DFT results

When Pb4 S1 Se2 Te1 in R3m, #160 is calculated with optB88-vdW (remark: doubtful: it includes the strain energy of another functional's geometry), the ΔEf is -0.59 eV atom⁻¹.

When Al2 Au1 La1 Zn1 in I4̄m2, #119 is calculated with r2SCAN, the ρλ figure of merit for c-axis transport is 12.20 10⁻¹⁶ Ω m².

We ran PBEsol on F6 Ge1 Li1 Na1 in P312, #149 and found that its bulk elastic modulus is 34 GPa.

We ran r2SCAN on C2 Ge1 Pb2 Sn1 in P3m1, #156 and found that its density of electronic states g(E) within roughly 0.2 eV on either side of the Fermi level is 0.392 states/eV per atom.

We ran r2SCAN on ordered Cd₀.₂Zn₀.₈Te in P3m1, #156 (+1% equibiaxial strain in (0001)) and found that its lattice parameter a is 4.412 angstrom, its unit-cell parameter c is 35.95 angstrom, its D_calc is 5.545 g/cc, its average nearest-neighbor distance ⟨dNN⟩ is 2.671 angstrom, its shortest Cd–neighbor distance in the first coordination shell is 2.787 angstrom and its longest Cd–neighbour distance in the first coordination sphere is 2.823 angstrom.

We ran PET-OMAD-S (machine-learned potential) on Co2 Ru1 Si3 in P4/mmm, #123 and found that its bulk elastic modulus is 237 GPa.

When ordered Sn₀.₁₂₅Ge₀.₂₅Si₀.₆₂₅ in R3m, #160 is calculated with optB86b-vdW (remark: doubtful: it includes the strain energy of another functional's geometry), the ΔEf is 0.08 eV atom⁻¹.

When Mo1 Si1 in P2₁3, #198 (in the VSi lattice) is calculated with LDA, the density of electronic states g(E) within roughly 0.2 eV on either side of the Fermi level is 0.599 states/eV per atom.

We ran LDA on Cr1 Ir2 Ru4 Ti1 in Cmmm, #65 (remark: doubtful: it includes the strain energy of another functional's geometry) and found that its ΔEf is -0.21 eV atom⁻¹.

We ran optB88-vdW on α-quartz silica in P3₂21, #154 (+2% equibiaxial strain in (0001)) and found that its computed smallest valence-to-conduction band gap at the same k-point is 6.051 eV. In experiments on unstrained SiO2 (P42/mnm), the optical gap is 8.75 eV (single crystal, 290 K, optical absorption threshold).

When MgV2O6 in C2/m is calculated with r2SCAN, the lattice parameter a is 9.754 angstrom, the unit cell dimension b is 3.446 angstrom, the unit-cell parameter c is 7.015 angstrom, the D_calc is 3.161 g/cc, the average nearest-neighbor distance ⟨dNN⟩ is 1.732 angstrom and the conventional-cell β is 98.09 degrees. When MgV2O6 (C2/m) is measured, a = 9.28, b = 3.501, c = 6.731 Å (powder, X-ray diffraction, on the paper's own axes).

When Al1 In1 Nb2 O8 in Cm, #8 is calculated with PBEsol, the static k value is 15.9.

We ran PBEsol+DMFT on B2 Fe1 Mn1 in Amm2, #38 (+4.5% equibiaxial strain in (001)) and found that its highest long-lived on-site d-electron moment in the paramagnetic (PM) phase is 1.824 μB and its largest instantaneous d-shell moment m_inst is 2.547 μB.

When Ba2 Rh1 in P3̄m1, #164 is calculated with r2SCAN, the D_calc is 4.765 g/cc, the average nearest-neighbor distance ⟨dNN⟩ is 3.055 angstrom, the lattice parameter a is 4.504 angstrom, the unit-cell parameter c is 7.491 angstrom and the average distance from the Rh site to its 6 nearest neighbors is 3.055 angstrom.

When Ba1 Ni2 O7 Pb2 in I4/mmm, #139 (in the BaNi₂Sn₂O₇ lattice) is calculated with r2SCAN, the net spin moment is 0.33 μB/atom.

We ran HSE06 on V2Ni in Fmmm (-1% biaxial strain in the (010) plane) and found that its computed E_gap is 0.00 eV.